1. Li2GdIn in Fm-3m: PBEsol (remark: doubtful: the average over energy may be far from the value at the Fermi level itself, and can even change the other way) density of states within about 0.2 eV of the Fermi level 0.355 states/eV per atom, mean Fermi velocity 2.402 10⁵ m/s, spin polarisation near the Fermi level -36.30 %
2. NiAs-type ScTe, biaxial ε∥ = +1%, (0001) plane: AM05 density of states within about 0.2 eV of the Fermi level 0.756 states/eV per atom, energy relative to the unstrained cell 1.098 meV/atom, mean in-plane stress, positive in tension 0.649 GPa
3. ordered Ta0.25Nb0.75N in P-6m2, uniaxial strain ∥ [11-20]: +1.6%, transverse dimensions constant: PBE density of states within about 0.2 eV of the Fermi level 0.204 states/eV per atom, energy relative to the unstrained cell 4.751 meV/atom, uniaxial stress, positive in tension 8.973 GPa
4. HfSnS4 in Cmmm, under uniaxial strain of +1.5% in the [100] direction: optB88-vdW density of states within about 0.2 eV of the Fermi level 0.070 states/eV per atom
5. SrEu3O4 in Pm-3m, fixed BaEu3O4 cell: r2SCAN density of states within about 0.2 eV of the Fermi level 0.349 states/eV per atom, spin polarisation near the Fermi level 93.58 %, largest spin moment on one atom 6.715 μB
6. PtCo3Sn2Si2 in Pm: LDA density of states within about 0.2 eV of the Fermi level 0.573 states/eV per atom
7. YRu2P2 in I4/mmm: LDA (VWN) density of states within about 0.2 eV of the Fermi level 0.373 states/eV per atom
8. NiSi in Pmmn, uniaxial strain ∥ [010]: +1.5%, transverse dimensions constant: WC density of states within about 0.2 eV of the Fermi level 0.278 states/eV per atom, mean Fermi velocity 5.803 10⁵ m/s
9. TiSi2 in I4/mmm: PBEsol density of states within about 0.2 eV of the Fermi level 0.782 states/eV per atom, mean Fermi velocity 4.270 10⁵ m/s, Drude plasma energy (mean over directions) 5.952 eV, Drude plasma energy (in the basal plane) 6.158 eV, Drude plasma energy (along c) 5.519 eV, resistivity times mean free path, ρλ (mean over directions) 7.286 10⁻¹⁶ Ω m² [lab value: TiSi2 (Fddd): plasma energy 4.2 eV (Drude fit to optical constants), plasma energy 4.2 eV (optical)]
10. Zr2SnO3 in P-6m2: r2SCAN density of states within about 0.2 eV of the Fermi level 0.523 states/eV per atom
11. GaB4N4P in R3m: PBE density of states within about 0.2 eV of the Fermi level 0.036 states/eV per atom
12. Pt3PdGeSi3 in Pm: PBEsol density of states within about 0.2 eV of the Fermi level 0.237 states/eV per atom